First-principles data

With PET-MAD-S 1.6+D3(BJ) (machine-learned potential), we obtain for tetragonal CuNaSe (P4/nmm) (under biaxial strain of +0.8% in the (110) plane) an atomic volume of 18.1 Å^3/atom. Experimentally, unstrained CuNaSe (P4/nmm) has a volume of 19.11 Å³/atom (diffraction).

With PET-OMat-S (machine-learned potential), we obtain for Nb3WO8 (Immm) (-1.5% uniaxial strain along [010]) an atomic volume of 12.3 Å^3/atom.

Calculations on chalcopyrite copper indium ditelluride with SevenNet-l3i5 (machine-learned potential) yield an atomic volume of 31.2 Å^3/atom. Measurements on it find a volume of 29.33 Å³/atom (diffraction).

With PBE0@PBE, we obtain for orthorhombic Na$_{6}$Cl$_{5}$Br (Cmmm) ((010)-plane biaxial strain: -1.5%, cell clamped out of plane) a calculated minimum direct band gap of 6.928 eV.

With rigid-ion Morse (force field), we obtain for orthorhombic TiSi$_{2}$O$_{6}$ (C222) an atomic volume of 15.5 Å^3/atom.

With DFT (PBE), we obtain for orthorhombic PtCo$_{2}$Mn (Pmm2) a formation enthalpy of -0.05 eV/atom.

With r2SCAN+rVV10, we obtain for orthorhombic Si$_{7}$C$_{9}$ (Pmm2) (at 2 GPa) an average DOS within approximately ±0.4 eV of the Fermi level of 0.048 states/eV per atom.

With rVV10, we obtain for Ge2V2Te5 (P-3m1) an atomic volume of 27.2 Å^3/atom.

Calculations on body-centered cubic elemental barium with DFT (PBEsol) yield an incompressibility of 9 GPa. When it is measured, the bulk modulus is 9.61 GPa (298 K).

Calculations on NbGe3O8 (R-3m) (at 2.5 GPa) with DFT (PBEsol) yield a calculated band-gap energy of 0.00 eV.

Calculations on tetragonal ordered Si$_{0.5}$Ge$_{0.5}$ (I$\bar{4}$m2) with PET-OMat-S (machine-learned potential) yield an atomic volume of 17.4 Å^3/atom.

With GFN1-xTB (tight binding), we obtain for GeC4Si3 (P3m1) (at 5 GPa) a m$_{e}$* of 0.50 m_e.

Calculations on trigonal Hf$_{4}$S$_{2}$Se$_{3}$Te$_{3}$ (P3m1) (+1% uniaxial strain parallel to [1$\bar{1}$00]) with PBE+D3(BJ) yield a lattice constant a of 3.770 Å, a c-axis length of 24.90 Å, a ρ of 7.618 g/cm^3, an average nearest-neighbor distance of 2.673 Å, a minimum first-shell distance around Hf of 2.528 Å and a maximum first-shell Hf–neighbour separation r$_{max}$ of 2.881 Å.

Calculations on trigonal ordered Si$_{0.5}$Sn$_{0.25}$Ge$_{0.25}$ (P31m) (under biaxial strain of -3% in the (0001) plane) with DFT (PBEsol) yield a lattice constant a of 6.819 Å, a c-axis length of 6.788 Å, a ρ of 4.511 g/cm^3, an average nearest-neighbor distance of 2.396 Å, a minimum first-shell distance around Ge of 2.337 Å and a maximum first-shell Ge–neighbour separation r$_{max}$ of 2.635 Å.

With DFT (PBE), we obtain for HfZrO4 (Pmmn) (at 1.5 GPa) a m$_{e}$* of 0.91 m_e.

Calculations on MgCu2-type V$_{2}$Zr (under biaxial strain of -1.2% in the (001) plane) with LDA+SOC yield an average DOS within approximately ±0.2 eV of the Fermi level of 1.997 states/eV per atom.

With DFT (PBEsol), we obtain for orthorhombic scandium orthotantalate (Cmc2$_{1}$) (remark: doubtful) a hole effective mass m$_{h}$* harmonically averaged over directions of 1.453 m_e.

Calculations on trigonal tin ditelluride (P$\bar{3}$m1) (with the lattice vectors of PtTe$_{2}$) with PBE+D3(BJ) yield a calculated band-gap energy of 0.00 eV.

Calculations on Pt2Pd3Ge2Si3 (P3m1) (at 2.5 GPa) with DFT (r2SCAN) yield a volumetric strain of -1.979 %.

Calculations on monoclinic TaPV$_{2}$O$_{10}$ (Pm) with DFT (PBE) yield a calculated band-gap energy of 1.16 eV.

Calculations on Na2HgI4 (I-4) with HSE06@PBE yield a calculated band-gap energy of 3.22 eV.

With DFT (PBE), we obtain for orthorhombic GaIn$_{2}$P$_{2}$As (Imm2) a m$_{e}$* of 0.03 m_e.

With non-SCC DFTB (tight binding), we obtain for w-boron nitride ((0001)-plane biaxial strain: +1.5%, cell clamped out of plane) a hole effective mass m$_{h}$* harmonically averaged over directions of 0.804 m_e, an E(ε) − E(0) of 6.336 meV per atom and a direction-averaged in-plane stress σ$_{ip}$ (positive for tension) of 10.18 GPa.

With DFT (PBEsol), we obtain for monoclinic AlIn$_{3}$Cu$_{4}$O$_{8}$ (C2/m) a lattice constant a of 11.61 Å, a b-axis lattice constant of 3.181 Å, a c-axis length of 11.18 Å, a ρ of 6.135 g/cm^3, an average nearest-neighbor distance of 1.898 Å and an angle β between the conventional lattice vectors a and c of 98.62 °.

Calculations on CoFe2Ni (P4mm) with PET-OMat-S (machine-learned potential) yield a formation enthalpy of 0.02 eV/atom.

Calculations on trigonal Sc$_{2}$YLaO$_{6}$ (P$\bar{3}$m1) with DFT (PBE) yield an atomic volume of 14.5 Å^3/atom.

With HSE06@PBE, we obtain for cubic ordered Mg$_{0.5}$Zn$_{0.5}$O (Fd$\bar{3}$m) a calculated band-gap energy of 4.87 eV. When Mg0.5Zn0.5O (alloy) is measured, the band gap is 4.5 eV (film).

Calculations on trigonal ordered GaTe$_{0.5}$Se$_{0.5}$ (P3m1) ((0001)-plane biaxial strain: +1.6%, cell clamped out of plane) with HSE06@PBE yield a calculated minimum direct band gap of 0.672 eV. As measured, GaTe0.5Se0.5 (alloy, monoclinic, C2/m) has a band gap of 1.8 eV (nanostructure, photoluminescence).

With DFT (r2SCAN), we obtain for SbFeO2F2 (C2/c) a max. atomic spin moment m$_{s}$ of 4.162 μ_B.

Calculations on Ba2HfPbO6 (P4/mmm) with DFT (PBEsol) yield a lattice constant a of 4.211 Å, a c-axis length of 8.402 Å, a ρ of 8.430 g/cm^3, an average nearest-neighbor distance of 2.255 Å, a minimum first-shell distance around Ba of 2.956 Å and a maximum first-shell Ba–neighbour separation r$_{max}$ of 2.992 Å.

Calculations on SrHfO3 (P4mm) with DFT (PBE) yield an atomic volume of 14.4 Å^3/atom.

Calculations on AgCuI2 (R-3m) with PET-OMat-S (machine-learned potential) yield an atomic volume of 26.1 Å^3/atom.